Simulation summary

Cu3Te2 (P-3m1) / HSE06 / calculated band-gap energy: 0.00 eV
ScAl₂CNO (#166), +3% axial strain in the [112̄0] direction / M11 (remark: doubtful: the k-mesh, or the interpolation on it, may be too coarse) / calculated band-gap energy: 7.56 eV
NbPtAl₂ (#123) / PBEsol+DMFT / calculated band-gap energy: 0.00 eV
Rb₃TeF (#221), ε_biax = +1% in the (001) plane / HSE06 / calculated band-gap energy: 2.88 eV
Ba3In2O6 (I4/mmm), -2% biaxial strain in the (110) plane / PBEsol / calculated band-gap energy: 0.94 eV; vs experiment: unstrained Ba3In2O6 (tetragonal, I4/mmm): band gap = 2.8 eV (powder)
Cs₅AgCl₄ (#139), +1.6% axial strain in the [001] direction / HSE06 / calculated band-gap energy: 1.88 eV
Pd₃In (#221), ε_biax = +0.75% in the (111) plane / r²SCAN / calculated band-gap energy: 0.00 eV
Ba₂Li₃Al (#8) / PBEsol / calculated band-gap energy: 0.00 eV
GaGeAs (R-3m) / HSE06 / calculated band-gap energy: 0.70 eV
ordered CsYMg₀.₅Zn₀.₅Se₃ (#38) / HSE06 / calculated band-gap energy: 3.26 eV
ordered Cd₀.₂₅Zn₀.₇₅S₀.₂₅Se₀.₇₅ (#156) / LAK / calculated band-gap energy: 1.76 eV
ordered Cs₀.₅K₀.₅Se₀.₅S₀.₅ (#156) / HSE06 / calculated band-gap energy: 2.19 eV
HfTiGaC (#164) / r²SCAN / calculated band-gap energy: 0.00 eV
NaGeP (#160) / optB88-vdW / calculated band-gap energy: 0.64 eV
MgIn₃ (#139), fixed TiIn₃ cell / HSE06 / calculated band-gap energy: 0.00 eV
Cu2Sb-type MnAlGe (P4/nmm), at 10 GPa / HSE06 / calculated band-gap energy: 0.00 eV; vs experiment: MnAlGe (P4/nmm) at ambient pressure: band gap = 0 eV (metallic, no gap)
CaVZnF₆ (#149), +3.6% biaxial strain in (0001), no Poisson relaxation / HSE06 / calculated band-gap energy: 2.79 eV
AgCuIn₂Te₄ (#82), under an applied pressure of 4 GPa / LDA / calculated band-gap energy: 0.28 eV
Al₂PBi (#122), uniaxial [001] strain of +3%, laterally clamped / DSH / calculated band-gap energy: 1.59 eV
CsMg₂Cd₂P₃ (#99), fixed CsMg₂Cd₂As₃ cell / AK13 / calculated band-gap energy: 1.65 eV
ordered AlP₀.₅Sb₀.₅ (#160), under an applied pressure of 4 GPa / GLLB-SC / calculated band-gap energy: 0.94 eV
Al₄N₃P (#215), under an applied pressure of 8 GPa / revPBE0 (remark: doubtful) / calculated band-gap energy: 1.24 eV
SrSnSeO₆ (#149), fixed SrSnTeO₆ cell / r²SCAN / calculated band-gap energy: 2.40 eV
3R-AgInO₂, -1% axial strain in the [112̄0] direction / SOGGA / calculated band-gap energy: 0.23 eV; vs experiment: unstrained AgInO2 (3-layer polytype, R-3m): band gap = 2.1 eV (powder, diffuse reflectance)